First-principles data

1. zinc-blende gallium mononitride, +0.75% uniaxial strain along [001]: LDA electron band mass 0.15 m_e; vs experiment: unstrained GaN (zincblende, F-43m): electron mass 0.15 m_e (band edge)
2. Os3NiSb3As5 in Pm, -2% biaxial strain in the (001) plane: PBE (remark: doubtful) electronic density of states near the Fermi level (within about 0.4 eV) 0.264 states/eV per atom
3. rutile HfO2 in P42/mnm, -3% biaxial strain in the (001) plane: PET-OMat-S (machine-learned potential) cell volume per atom 12.2 Å^3/atom; vs experiment: unstrained HfO2 (P21/c): volume 11.53 Å³/atom (diffraction)
4. VNbSe<sub>4</sub> in No. 187: r2SCAN total magnetic moment per atom 0.15 μB per atom